DFT results

monoclinic Hf2FeTlF11 (space group C2/m) by PBE+U -> cell length a 9.589 Å, cell parameter along the b axis 7.301 Å, length of lattice vector c 7.766 Å, β (conventional cell) 115.5 deg
monoclinic SnSiO4 (space group C2), [010] axis strained uniaxially by +1.5% by DFT (PBE) -> cell length a 9.103 Å, cell parameter along the b axis 5.350 Å, length of lattice vector c 9.160 Å, calculated density 3.139 g/cm³, average nearest-neighbor distance 1.768 Å, shortest center-to-vertex distance in the Sn coordination polyhedron 1.950 Å
SiSn (space group I-4m2) by DFT (PBEsol) -> cell length a 5.303 Å, length of lattice vector c 2.994 Å, calculated density 5.792 g/cm³, average nearest-neighbor distance 2.755 Å
orthorhombic HfZrSi2 (space group Pmmm) by DFT (PBEsol) -> cell length a 3.827 Å, cell parameter along the b axis 3.869 Å, length of lattice vector c 4.665 Å, calculated density 7.835 g/cm³, average nearest-neighbor distance 2.721 Å
Ta2CSi (space group R-3m) by DFT (PBEsol) -> cell length a 3.113 Å, length of lattice vector c 19.78 Å, calculated density 12.06 g/cm³, average nearest-neighbor distance 2.311 Å
hexagonal AlNb4C3 (space group P6_3/mmc) by DFT (PBEsol) -> cell length a 3.120 Å, length of lattice vector c 24.12 Å, calculated density 7.098 g/cm³, average nearest-neighbor distance 2.267 Å, shortest center-to-vertex distance in the C coordination polyhedron 2.149 Å, maximum distance from C to its first-shell neighbors 2.238 Å [measured: a = 3.13, c = 24.12 Å, density = 6.97 g/cm³ (ceramic)]
wurtzite zinc(II) selenide, +1.5% (0001) biaxial strain by DFT (PBEsol) -> cell length a 4.039 Å, length of lattice vector c 6.481 Å, calculated density 5.235 g/cm³, average nearest-neighbor distance 2.451 Å, shortest center-to-vertex distance in the Zn coordination polyhedron 2.451 Å, maximum distance from Zn to its first-shell neighbors 2.462 Å [measured: unstrained ZnSe (P63mc): a = 4.003, c = 6.54 Å (single crystal); unstrained ZnSe (wurtzite, P63mc): density = 5.266 g/cm³]
Gd3Ir4Cd8 (space group Fm-3m) by PBE+U -> cell length a 13.58 Å
tetragonal TiHfSr2O6 (space group P4/m), -0.75% (001) biaxial strain by DFT (PBE) -> cell length a 5.625 Å, length of lattice vector c 4.105 Å, calculated density 6.362 g/cm³, average nearest-neighbor distance 2.126 Å, shortest center-to-vertex distance in the Hf coordination polyhedron 2.053 Å, maximum distance from Hf to its first-shell neighbors 2.066 Å
ZrNbTi2Si4 (space group Pmmm) by DFT (PBEsol) -> cell length a 3.635 Å, cell parameter along the b axis 4.433 Å, length of lattice vector c 7.612 Å, calculated density 5.310 g/cm³, average nearest-neighbor distance 2.614 Å
monoclinic SnSi3C2Ge2 (space group Pm) by DFT (PBE) -> cell length a 5.318 Å, cell parameter along the b axis 3.061 Å, length of lattice vector c 8.152 Å, calculated density 4.754 g/cm³, average nearest-neighbor distance 2.088 Å, β (conventional cell) 101.6 deg
tetragonal ZrSi3O8 (space group P-4m2), pressurized to 12 GPa by DFT (PBE) -> cell length a 3.566 Å, length of lattice vector c 9.157 Å, calculated density 4.328 g/cm³, average nearest-neighbor distance 1.772 Å, mean bond length between the Si site and its 6 nearest neighbours 1.788 Å
BaTiO3 (space group Amm2) by DFT (PBEsol) -> cell length a 3.954 Å, cell parameter along the b axis 5.655 Å, length of lattice vector c 5.673 Å, calculated density 6.106 g/cm³, average nearest-neighbor distance 2.072 Å, shortest Ti nearest-neighbor distance 1.874 Å [measured: a = 3.99, b = 5.669, c = 5.682 Å (diffraction, on the paper's own axes); BaTiO3 (P4mm): density = 6.017 g/cm³]
rhombohedral Fe2BiScO6 (space group R3), +4.5% (0001) biaxial strain by DFT (PBEsol) -> cell length a 5.520 Å
In2SeS, sheet by DFT (PBE) -> cell length a 4.001 Å, average nearest-neighbor distance 2.617 Å, thickness excluding van der Waals radii 5.279 Å
monoclinic GeSi3O8 (space group P2/m), +1% (001) biaxial strain by DFT (PBE) -> cell length a 4.334 Å, cell parameter along the b axis 2.774 Å, length of lattice vector c 8.528 Å, calculated density 4.614 g/cm³, average nearest-neighbor distance 1.812 Å, shortest center-to-vertex distance in the Si coordination polyhedron 1.792 Å